DFT results

rhombohedral B4P2AsSb (R3m) was studied in r2SCAN meta-GGA (remark: without LO-TO splitting), where its top zone-centre optical mode equals 793 cm⁻¹. trigonal P2Se3 (diphosphorus triselenide) (P-3m1) was studied in rev-vdW-DF2 (remark: without LO-TO splitting), where its top zone-centre optical mode equals 355 cm⁻¹. orthorhombic In5PSb4 (Imm2) was studied in GGA-PBEsol (remark: without LO-TO splitting), where its top zone-centre optical mode equals 296 cm⁻¹. Within HSE06 hybrid DFT, MgCd4S2Te3 (R3m) (remark: without LO-TO splitting) is found to have a top zone-centre optical mode of 363 cm⁻¹. Within GFN1-xTB (tight binding), cubic BeTe (beryllium telluride) (F-43m) (-1.5% axial strain in the [110] direction) (remark: without LO-TO splitting) is found to have a top zone-centre optical mode of 638 cm⁻¹. Experimentally, BeTe (F-43m) has a highest zone-centre phonon of 461 cm⁻¹ (film, Raman scattering). trigonal CoAuCu (P3m1) (+2% (11-20) biaxial strain) was studied in EAM (force field) (remark: without LO-TO splitting), where its top zone-centre optical mode equals 219 cm⁻¹. monoclinic Mg6Hf2ZrIn3 (C2/m) (P = 6 GPa) was studied in GGA-PBEsol (remark: without LO-TO splitting), where its top zone-centre optical mode equals 321 cm⁻¹. tetragonal BaCdGa3 (I-4m2) was studied in HSE06 hybrid DFT (remark: without LO-TO splitting), where its top zone-centre optical mode equals 189 cm⁻¹. Within GGA-PBEsol, rhombohedral LuInB2O6 (R-3) (remark: without LO-TO splitting) is found to have a top zone-centre optical mode of 1226 cm⁻¹. orthorhombic KAuO2 (potassium aurate) (Cmcm) (-1.5% (001) biaxial strain) was studied in r2SCAN meta-GGA (remark: without LO-TO splitting), where its top zone-centre optical mode equals 615 cm⁻¹. Within r2SCAN meta-GGA, antiperovskite Mn3PtN (Pm-3m) (remark: not the ground state; without LO-TO splitting) is found to have a top zone-centre optical mode of 599 cm⁻¹. Within PET-MAD-S 1.6 (machine-learned potential), PbSe2 (I4/mcm) (+1.5% biaxial strain in the (001) plane) (remark: without LO-TO splitting) is found to have a top zone-centre optical mode of 245 cm⁻¹.